Benchmark for CsBi3S5 (Pnma)

Volume: expt.: 28.82 Å³/atom (diffraction) | calculated: r2SCAN+rVV10 28.86 Å³/atom